Simulation summary

[DFT (PBEsol)] tetragonal Cu₂CaO₄ [I4₁/a, no. 88], (001) biaxial strain, ε = -4.5%: volume = 10.2 Å³/atom
[DFT (PBEsol)] hexagonal Sn₃GaHf₅ [P6₃/mcm, no. 193], ε_[1-100] = -0.5%, uniaxial: volume = 20.1 Å³/atom
[r2SCAN meta-GGA] SnSi2 [I4/mmm]: volume = 19.7 Å³/atom
[DFT (PBE)] hcp Ru [P63/mmc] (remark: doubtful): density of states within about 0.2 eV of the Fermi level = 0.812 states/eV per atom
[r2SCAN meta-GGA] orthorhombic SnZrSr₂O₆ [Amm2, no. 38]: computed band gap = 3.41 eV
[DFT (PBE)] rhombohedral Zr₃Si₃N₈ [R3, no. 146], (0001) biaxial strain, ε = -4.5%: hole mass (harmonic mean over directions) = 2.073 m_e
[DFT (PBEsol)] tetragonal Co₃Zr₂Ba₂O₈ [I4/mmm, no. 139]: density of states within about 0.4 eV of the Fermi level = 0.593 states/eV per atom, spin polarisation near the Fermi level = -25.99 %
[DFT (PBE)] orthorhombic NiPtFe₂ [Pmmm, no. 47]: net magnetic moment = 1.63 μB/atom
[DFT (PBEsol)] Ag4SrCS [P-6m2], on the lattice of Na4SrCS: mean distance to the nearest neighbour = 2.348 Å, mean distance from the Ag site to its first shell of neighbours = 3.055 Å
[MACE-MPA-0 (machine-learned potential)] orthorhombic CrMo₇N₈ [Pmm2, no. 25]: formation energy = -0.41 eV/atom
[PBE+D3(BJ)] CdI2-type MgBr2 [P-3m1], +0.5% biaxial strain in the (0001) plane: strain normal to the (0001) plane = -0.279 %
[SevenNet-0 (machine-learned potential)] In2GaAlS6 [P-6m2]: bulk modulus = 72 GPa
[DFT (PBE)] rhombohedral Al₂Cu₃Ni₃ [R-3m, no. 166], fixed Ni₃Cu₃Sn₂ cell: density of states within about 0.2 eV of the Fermi level = 0.573 states/eV per atom
[HSE06@PBE] cubic LiI, P = 4 GPa: computed band gap = 5.31 eV; vs experimental value: LiI (NaCl structure, Fm-3m) at ambient pressure: band gap = 6.1 eV
[PET-OMat-S (machine-learned potential)] tetragonal In₂Sc₅N₇ [I4/mmm, no. 139], ε_[001] = +0.75%, uniaxial: energy relative to the unstrained cell = 0.452 meV/atom, uniaxial stress, positive in tension = 1.660 GPa
[mBJ] tetragonal SnTiPb₂O₆ [P4/mmm, no. 123] (remark: doubtful): hole mass (harmonic mean over directions) = 0.600 m_e
[DFT (PBEsol)] orthorhombic MgHg₂STe₂ [Imm2, no. 44], +2% [100] uniaxial strain, lateral dimensions fixed: mean distance to the nearest neighbour = 2.680 Å, shortest distance from Hg to its first shell of neighbours = 2.638 Å, longest distance from Hg to its first shell of neighbours = 2.827 Å
[r2SCAN meta-GGA] orthorhombic Hf₂MgO₅ [Cmcm, no. 63]: lattice constant a = 3.939 Å, lattice constant b = 10.26 Å, lattice constant c = 10.36 Å, density = 7.315 g/cm³, mean distance to the nearest neighbour = 2.008 Å, shortest distance from Hf to its first shell of neighbours = 1.966 Å
[rev-vdW-DF2] PdSeS [Pca21], +1.6% biaxial strain in the (001) plane (remark: doubtful): energy relative to the unstrained cell = 1.163 meV/atom
[DFT (PBE)] 15R-ZnS [R3m] (remark: doubtful: it includes the strain energy of another functional's geometry): formation energy = -0.79 eV/atom; vs experimental value: ZnS (sphalerite, F-43m): formation enthalpy = -202.9 kJ/mol (298 K)
[DFT (PBEsol)] 8H-SiC [P6₃mc, no. 186], (0001) biaxial strain, ε = +1%: strain normal to the (0001) plane = -0.207 %
[MACE-MPA-0 (machine-learned potential)] rhombohedral GaLaO₃: volume = 12.1 Å³/atom; vs experimental value: volume = 11.91 Å³/atom (diffraction)
[DFT (PBEsol)] trigonal Al₂BiLaO₆ [P-3m1, no. 164]: hole mass (harmonic mean over directions) = 1.905 m_e, shear modulus (Hill average) = 34.52 GPa, Young's modulus (Hill average) = 96.58 GPa, elastic constant C11 = 164.8 GPa, elastic constant C12 = 149.8 GPa
[r2SCAN meta-GGA] monoclinic Y₂Cs₂S₃O [Pm, no. 6]: density = 4.284 g/cm³, mean distance to the nearest neighbour = 2.724 Å, lattice constant a = 6.825 Å, lattice constant b = 3.930 Å, lattice constant c = 8.359 Å, β of the conventional cell = 106.1 °